First-principles data

crystal & space group & system & method & volume [A^3/atom] & lab value \\
\hline
rhombohedral CaZrBi$_{2}$ & #166 & - & HSE12s & 29.9 & - \\
tetragonal ordered LiGa$_{0.5}$Al$_{0.5}$Se$_{2}$ & #121 & - & optPBE-vdW & 23.7 & - \\
tetragonal ordered BeCd$_{0.5}$Hg$_{0.5}$Se$_{2}$ & #82 & - & PET-OMat-S (machine-learned potential) & 22.8 & - \\
chalcopyrite AgGaS2 & I-42d & +0.75% uniaxial strain along [001] & HSE06 hybrid DFT & 21.8 & unstrained AgGaS2 (I-42d): volume 21.15 Å³/atom (diffraction) \\
Sc2TiN3 & Immm & - & r2SCAN meta-GGA & 10.6 & - \\
HgScAu2Si2 & P-6m2 & - & HSE06 hybrid DFT & 18.3 & - \\
rhombohedral Tl$_{2}$SnPbBr$_{6}$ & #146 & - & DFT (PBEsol) & 36.8 & - \\
monoclinic Ga$_{3}$Al$_{2}$N$_{4}$P & #8 & +2% biaxial strain in the (010) plane & PET-OMat-S (machine-learned potential) & 13.1 & - \\
tetragonal TiMnGa & #107 & - & PET-OMat-S (machine-learned potential) & 13.8 & - \\
Zr2Al & I4/mcm & - & r2SCAN meta-GGA & 21.0 & - \\
rhombohedral ordered LiCdP$_{0.5}$Sb$_{0.5}$ & #160 & - & SevenNet-0 (machine-learned potential) & 22.3 & - \\
MgAgAs-type ScAuSn & - & - & PET-OMAD-S (machine-learned potential) & 22.0 & volume 22.04 Å³/atom (diffraction) \\